Compound & Space group & Case & Method & Volume [Å³/atom] & experiment \\
\hline
CdHe$_{2}$TiF$_{6}$ & Fm$\bar{3}$m & - & r2SCAN & 13.7 & - \\
MgBaSO & Cmcm & - & PBEsol & 19.8 & - \\
MoSi4C5 & P3m1 & - & GFN1-xTB (tight binding) & 11.9 & - \\
PbTlRh$_{2}$Ca & I4mm & at 5 GPa & HSE12s & 21.6 & - \\
Sc$_{3}$N$_{2}$ & P$\bar{3}$m1 & - & LDA & 13.4 & - \\
Al$_{2}$InAs$_{3}$ & Imm2 & at 1 GPa & GFN1-xTB (tight binding) & 22.5 & - \\
ordered Si$_{0.5}$Ge$_{0.5}$ & P4$_{3}$22 & - & PBEsol & 21.3 & - \\
HgCN2 & R-3m & - & r2SCAN & 14.2 & HgCN2 (P21/c): volume = 15.25 Å³/atom (diffraction) \\
Au3Zn2Al & Cmmm & - & r2SCAN+SOC & 15.6 & - \\
In2Al3GaAs4P2 & Cm & - & GFN1-xTB (tight binding) & 23.1 & - \\
In4N2PAs & I-4 & +1.5% biaxial strain in the (001) plane & HSE06 & 20.6 & - \\
Tl$_{3}$YLa$_{2}$S$_{3}$TeSe$_{2}$ & P1 & - & r2SCAN & 30.9 & - \\
MgSc$_{2}$O$_{4}$ & R3m & - & MACE-MPA-0 (machine-learned potential) & 12.5 & - \\
GaPSe4 & P-42c & at 0.5 GPa & PET-OMat-S+D3(BJ) (machine-learned potential) & 26.3 & - \\
Mg$_{2}$SbH & P4/nmm & - & PBEsol & 17.6 & - \\
AuLi$_{2}$NaI$_{4}$ & I$\bar{4}$2m & - & PBEsol & 34.6 & - \\